Calculated properties

## CuZnSn₄O₁₀ (copper zinc tin oxide) [Amm2]
GGA-PBEsol results
largest atomic spin magnetic moment: 0.601 Bohr magnetons

## AuCrS₂ (gold chromium sulfide) [R3m]
PW91 results
largest atomic spin magnetic moment: 2.868 Bohr magnetons

## Ca₂Ni₂SiO₇ [P-42₁m]
PBE+U results
largest atomic spin magnetic moment: 2.040 Bohr magnetons

## manganese dibromide [C2/m]
vdW-DF-C09 results
largest atomic spin magnetic moment: 4.422 Bohr magnetons
measured: MnBr2 (CdI2 type, P-3m1): ordered moment 5 μB (for Mn)

## titanium(III) bromide, nanosheet
MS2 results
remark: doubtful: the run may have ended in a false, metastable or unconverged electronic or spin state
largest atomic spin magnetic moment: 0.904 Bohr magnetons

## Lu-Mn-Fe compound Lu₆Mn₁₅Fe₈ [Fm-3m]
GGA-PBE results
largest atomic spin magnetic moment: 2.240 Bohr magnetons

## SrLaVO₄ (strontium lanthanum vanadium oxide) [Aem2]
PBE+U results
largest atomic spin magnetic moment: 1.840 Bohr magnetons

## TiBiFe₂O₆ (titanium bismuth iron oxide) [R3]
GGA-PBEsol results
largest atomic spin magnetic moment: 3.540 Bohr magnetons

## RbCuVO₄ (rubidium copper vanadium oxide) [P31c]
PBE+U results
largest atomic spin magnetic moment: 0.580 Bohr magnetons

## huntite-type LaFe₃B₄O₁₂
DFT-LDA results
remark: not the ground state
largest atomic spin magnetic moment: 4.190 Bohr magnetons

## double perovskite Ba2FeMoO6 [Fm-3m]
r²SCAN results
largest atomic spin magnetic moment: 3.920 Bohr magnetons
measured: ordered moment 4.1 μB (for Fe, give or take 0.1, at 10 K, by neutron diffraction, on a powder)

## Cs₂RbGdCl₆ (cesium rubidium gadolinium chloride) [Fm-3m]
PBE+U results
largest atomic spin magnetic moment: 6.850 Bohr magnetons